| Formula | Symmetry | System | Theory | Remark | Result | experiment |
|---|---|---|---|---|---|---|
| CaGeP2 | No. 156 | - | PET-OMat-S (machine-learned potential) | - | volume per atom 26.7 A^3/atom | - |
| CdAl | R-3m | - | rSCAN | doubtful | Fermi velocity averaged over the Fermi surface 14.37 10⁵ m/s | - |
| boron monophosphide | No. 187 | - | r2SCAN+rVV10 | - | bulk modulus B0 71 GPa | BP (F-43m): bulk modulus = 172 GPa |
| Cd2MgSe3 | No. 156 | under uniaxial strain of +3% in the [1-100] direction | DFT (PBE) | - | theoretical lowest direct band-gap energy E_dir 0.980 eV | - |
| zinc-blende aluminum monophosphide | No. 216 | - | DFT (PBEsol) | - | ν (Hill average) 0.277; Vickers hardness (empirical model) 6.870 GPa; polycrystalline P-wave velocity 7.932 km s⁻¹; polycrystalline transverse sound velocity 4.406 km s⁻¹; Debye temperature derived from elastic moduli 533.5 K | microindentation hardness = 5.5 GPa, Debye temperature = 687 K (300 K) |
| ordered GeS0.5Se0.5 | - | 2D sheet, uniaxially strained in-plane by +2%, normal to a shortest lattice vector, remaining dimensions unchanged | CHGNet 0.3.0 (machine-learned potential) | doubtful: it relaxed to a cell whose proportions differ from the given one's by over 8% | strain energy 0.442 meV atom⁻¹; uniaxial stress (tension positive) 0.155 N/m | - |
| CsRbPb2Br6 | No. 123 | - | DFT (PBEsol) | - | formation energy per atom -1.38 eV atom⁻¹ | - |
| ordered GeS0.5Se1.5 | - | 2D sheet | DFT (PBEsol) | doubtful | work function 5.66 eV | - |
| HfSSe | No. 156 | - | PBE+D3(BJ) | - | elastic stiffness coefficient c33 44.37 GPa; elastic stiffness coefficient c44 12.61 GPa | - |
| aluminium nitride | No. 194 | NiAs-type input structure | TPSS | - | polycrystalline transverse sound velocity 6.763 km s⁻¹; Debye temperature derived from elastic moduli 1087 K | AlN (P63mc): Debye temperature = 966 K (single crystal, from elastic constants, average of measured single-crystal elastic constants); AlN (wurtzite, P63mc): transverse speed of sound = 6333 m/s |
| Ag2PdBr4 | P4/mmm | - | HSE06@PBE | - | theoretical lowest direct band-gap energy E_dir 1.933 eV | - |
| TlI | - | sheet, +1.5% biaxial strain in its plane | r2SCAN+rVV10 | - | E_vac − E_VBM 5.53 eV | - |
| Sc3GaN4 | R-3m | -3.6% biaxial strain in the (0001) plane, other dimensions held | DFT (PBEsol) | - | nearest-neighbor distance averaged over all atoms 2.144 Å; shortest bond length from Sc to its first coordination sphere 2.161 Å; maximum first-shell Sc–neighbour separation r_max 2.177 Å | - |
| ordered Ga0.75Al0.25N | No. 156 | +1% (10-10) biaxial strain, out-of-plane dimension fixed | DFT (PBEsol) | - | harmonic mean of the directional hole effective masses 0.494 mₑ; strain energy 3.158 meV atom⁻¹; average in-plane stress (σxx + σyy)/2 (tensile > 0) 4.436 GPa | - |
| Cu2ZnTiS4 | I-42m | - | DFT (PBEsol) | - | formation energy per atom -0.77 eV atom⁻¹ | - |
| Na4AuTl3 | No. 115 | - | PBE+D3(BJ) | - | electronic density of states near the Fermi level (within about 0.2 eV) 0.374 states/eV per atom | - |